First-principles data

At the PET-OMAD-S (machine-learned potential) level, Cs2Sr2SbAs (P4mm) (remark: without LO-TO splitting) shows a highest Γ-point phonon frequency of 145 cm⁻¹.
At the r²SCAN level, rhombohedral InGa₃Al₄P₈ (R3m, #160) shows an E_form of -0.6 eV per atom.
At the RPA@r²SCAN level, cubic Li₂ZnSi (F-43m, #216) shows an E_form of -0.3 eV per atom.
At the rMS-RPBEl level, rhombohedral W₂GaC (R3m, #160) (under biaxial strain of +1.2% in the (0001) plane) shows a DOS within ~0.2 eV of EF of 0.604 states/eV per atom, a mean carrier speed at the Fermi energy of 4.892 10⁵ m/s, an E_strained − E_unstrained of 2.109 meV/atom and a mean in-plane stress σ∥ (positive = tensile) of 2.144 GPa.
According to r²SCAN, trigonal CsLiZnO₂ (P3m1, #156) has an electron effective mass of 0.34 m0.
At the SevenNet-0 (machine-learned potential) level, trigonal GaAl₂N₃ (P-3m1, #164) (external pressure of 8 GPa) shows a volume of 8 Å³ per atom.
At the MS-PBEl level, CsKHfF6 (P312) shows a volume of 25 Å³ per atom.
According to PBEsol, rhombohedral nickel carbide (+2% [11-20] uniaxial strain) (remark: without LO-TO splitting) has a highest Γ-point phonon frequency of 707 cm⁻¹.
At the r²SCAN level, Ag2SiS3 (Cmc21) shows a calculated minimum direct band gap of 2.143 eV.
According to GFN1-xTB (tight binding), monoclinic ordered Sn₀.₅Ge₀.₂₅Si₀.₂₅ (C2, #5) has a volume of 27 Å³ per atom.
At the PET-OMAD-S (machine-learned potential) level, monoclinic Ti₁₀CdIn (C2/m, #12) (-2% [100] uniaxial strain) (remark: doubtful: it relaxed to a cell whose proportions differ from the given one's by over 8%) shows a volume of 17 Å³ per atom.
At the PBEsol level, NbPtGe (P21/m) shows an E_form of -0.5 eV per atom.
According to PBEsol, NbV2 (Fd-3m) has a volume of 15 Å³ per atom.
According to SCAN, trigonal SrBi₂O₆ (P-31m, #162) has a volume of 16 Å³ per atom. Experiment gives it a volume of 15.77 Å³/atom (diffraction).
According to SG4, HfNbFe (Imma) has a volume of 16 Å³ per atom.
At the WC level, tetragonal TiPtNiZn (I-4m2, #119) shows a mean carrier speed at the Fermi energy of 1.649 10⁵ m/s.